Computed values

Compound & Symmetry & System & experiment & Method & Remark & Result \\
\hline
trigonal HgAlSCl & P3m1 & Hg-site Ag (Ag_Hg), 1 in 9 & - & HSE06+D3(BJ) & - & calculated largest energy gap near the Fermi level 0.814 eV; calculated energy separation between the highest filled and lowest empty states 0.000 eV \\
rutile GeO2 & P42/mnm & Be substituting for Ge, 1 in 8 & undoped GeO2 (rutile, P42/mnm): optical gap = 5.35 eV (direct-allowed transition) & HISS & - & calculated largest energy gap near the Fermi level 3.754 eV; calculated energy separation between the highest filled and lowest empty states 0.000 eV; total spin magnetic moment of the cell 2 μB; largest atomic spin magnetic moment 0.555 μB \\
orthorhombic copper molybdate & Cmcm & neutral O interstitial (O_i), 36-atom cell & - & HISS & doubtful & calculated largest energy gap near the Fermi level 4.306 eV \\
triclinic Ga8Te3SeS4 & P1 & neutral Se antisite on the Te site (Se_Te) (site 1 of 3), 32-atom cell & - & HSE06+D3(BJ) & - & calculated largest energy gap near the Fermi level 1.766 eV; calculated energy separation between the highest filled and lowest empty states 1.766 eV \\
cubic Hf16AgAu15In16 & I-43m & - & - & DFT-HSE06 & - & calculated largest energy gap near the Fermi level 0.525 eV; calculated energy separation between the highest filled and lowest empty states 0.525 eV \\
orthorhombic copper selenophosphate & Pmn21 & - & band gap = 1.35 eV (optical band gap) & r²SCAN0 & - & calculated largest energy gap near the Fermi level 1.921 eV; calculated energy separation between the highest filled and lowest empty states 1.921 eV \\
monoclinic Pb3SSeTe & C2/m & S-site F (F_S), 1 in 6 & - & optB88-vdW & - & calculated largest energy gap near the Fermi level 0.338 eV; calculated energy separation between the highest filled and lowest empty states 0.000 eV \\
tetragonal CsSrBi & P4/nmm & Sr-site K (K_Sr), 1 in 8 & - & DFT-HSE06 & doubtful & calculated largest energy gap near the Fermi level 0.962 eV; total spin magnetic moment of the cell 1 μB \\
orthorhombic Mg2Cd2ZnS5 & Imm2 & S-site As (As_S) (site 5 of 5), 1 in 15 & - & DFT-HSE06 & - & calculated largest energy gap near the Fermi level 1.292 eV; calculated energy separation between the highest filled and lowest empty states 1.018 eV; total spin magnetic moment of the cell 1 μB; largest atomic spin magnetic moment 0.389 μB \\
elpasolite cesium sodium bismuth chloride & - & Cl-site I (I_Cl), 1 in 18 & undoped Cs2NaBiCl6 (Fm-3m): optical gap = 3.42 eV (UV-vis absorption) & DFT-HSE06 & - & calculated largest energy gap near the Fermi level 4.447 eV; calculated energy separation between the highest filled and lowest empty states 4.447 eV \\
wurtzite zinc telluride & P63mc & - & ZnTe (P63mc): band gap = 2.3 eV (nanostructure, micro-photoluminescence of single nanowires at room temperature) & DD-r²SCANH & - & calculated largest energy gap near the Fermi level 2.621 eV; calculated energy separation between the highest filled and lowest empty states 2.621 eV \\
monoclinic Cd3Zn5S5Se3 & Pm & Zn-site Hg (Hg_Zn) (site 3 of 5), 1 in 10 & - & DFT-HSE06 & - & calculated largest energy gap near the Fermi level 1.942 eV; calculated energy separation between the highest filled and lowest empty states 1.942 eV \\
orthorhombic Ga7CoN8 & Fmmm & close pair & - & DFT-HSE06 & - & calculated largest energy gap near the Fermi level 2.116 eV; calculated energy separation between the highest filled and lowest empty states 2.116 eV \\
monoclinic hafnium trisulfide & P21/m & S-site Si (Si_S) (site 3 of 3), 1 in 24 & undoped HfS3 (ZrSe3 type, P21/m): optical gap = 1.95 eV (diffuse reflectance spectroscopy) & rVV10 & doubtful & calculated largest energy gap near the Fermi level 0.221 eV \\
kagome-staircase nickel orthovanadate & - & vanadium-site Ti (Ti_V), 1 in 4 & undoped Ni3V2O8 (Kagome staircase, commensurate antiferromagnetic state, Cmce): band gap = 2.35 eV (single crystal, 1.6 K, optical absorption) & HISS & - & calculated largest energy gap near the Fermi level 2.676 eV; calculated energy separation between the highest filled and lowest empty states 0.601 eV; total spin magnetic moment of the cell 11 μB; largest atomic spin magnetic moment 1.746 μB \\
Sn2Ge5Si5 & P-4m2 & - & - & SCAN & - & calculated largest energy gap near the Fermi level 0.430 eV; calculated energy separation between the highest filled and lowest empty states 0.430 eV \\